First-principles data

[HSE06] CuNi3O7 (Cm, no. 8): formation energy per atom = -0.51 eV atom⁻¹
[r2SCAN+rVV10] rock-salt calcium telluride: formation energy per atom = -1.93 eV atom⁻¹; vs experiment: formation enthalpy -63 kcal/mol
[r2SCAN] NiRuSi2 (P2_1, no. 4): formation energy per atom = -0.59 eV atom⁻¹
[r2SCAN] KNaSi4O9 (P-1, no. 2): formation energy per atom = -2.83 eV atom⁻¹
[r2SCANh] PtTe15O48 (R-3, no. 148): formation energy per atom = -0.84 eV atom⁻¹
[r2SCAN] Ba9Ge4O (I4/m): formation energy per atom = -0.92 eV atom⁻¹
[r2SCAN] Ta3V3C (Fd-3m, no. 227): formation energy per atom = -0.35 eV atom⁻¹
[r2SCAN] Pd5ZnI (P4/mmm): formation energy per atom = -0.07 eV atom⁻¹
[HSE06] chalcopyrite copper aluminum sulfide: formation energy per atom = -0.99 eV atom⁻¹
[r2SCAN] CsRbZn8Sb2Te6O32 (P-1, no. 2): formation energy per atom = -1.39 eV atom⁻¹
[PBEsol] CsTi6O6N3 (P-31m, no. 162): formation energy per atom = -2.54 eV atom⁻¹
[PBEsol] CaMgSi (calcium magnesium silicide) (Pnma, no. 62): formation energy per atom = -0.47 eV atom⁻¹
[r2SCAN] SrSi4O9 (Ama2, no. 40): formation energy per atom = -3.07 eV atom⁻¹
[r2SCAN] ScZrNb18V18C38 (R-3, no. 148): formation energy per atom = -0.55 eV atom⁻¹
[PBEsol] Ti3C (P-6m2, no. 187): formation energy per atom = -0.48 eV atom⁻¹
[r2SCAN] Zr30In4BCBi18 (P31m, no. 157), NM calculation: formation energy per atom = -0.49 eV atom⁻¹
[r2SCAN] IrInSn (F-43m, no. 216): formation energy per atom = -0.29 eV atom⁻¹
[r2SCAN] Sc3Si2 (P6_3mc, no. 186): formation energy per atom = -0.77 eV atom⁻¹
[r2SCAN] V6O11F (Amm2, no. 38): formation energy per atom = -2.71 eV atom⁻¹
[r2SCAN] HfTi2O6 (I4_1/amd, no. 141): formation energy per atom = -3.45 eV atom⁻¹
[r2SCAN] In2Zr8N9 (R-3m, no. 166): formation energy per atom = -1.66 eV atom⁻¹
[r2SCAN+rVV10] Mg3ZnIn8S16 (P-4m2): formation energy per atom = -1.00 eV atom⁻¹
[r2SCAN] La3Co4Si2B2Br (P4/mmm, no. 123): formation energy per atom = -0.70 eV atom⁻¹
[r2SCAN] Zr19C16As4 (R-3m): formation energy per atom = -0.99 eV atom⁻¹
[r2SCAN] Rb2CdSiTe4 (I-42m, no. 121): formation energy per atom = -0.76 eV atom⁻¹
[r2SCAN] half-Heusler HfCoSb (F-43m): formation energy per atom = -0.69 eV atom⁻¹
[r2SCAN] ScRu2Ga (P4/mmm): formation energy per atom = -0.51 eV atom⁻¹
[r2SCAN] Ni2SiP (Pnma), no spin: formation energy per atom = -0.41 eV atom⁻¹
[rev-vdW-DF2] Bi2Se3 (bismuth triselenide) (P6_3mc, no. 186): formation energy per atom = -0.38 eV atom⁻¹; vs experiment: Bi2Se3 (R-3m): formation enthalpy -139.6 kJ/mol (powder, 298 K, EMF of concentration cells)
[r2SCAN] Fe6GeSi (P-6m2, no. 187): formation energy per atom = -0.09 eV atom⁻¹
[r2SCAN] Bi2WO6 (BWO) (P2/c, no. 13): formation energy per atom = -1.78 eV atom⁻¹; vs experiment: Bi2WO6 (Pca21): formation enthalpy -1441 kJ/mol (oxide-melt solution calorimetry)
[r2SCAN] RbScO2 (Pna2_1, no. 33): formation energy per atom = -2.91 eV atom⁻¹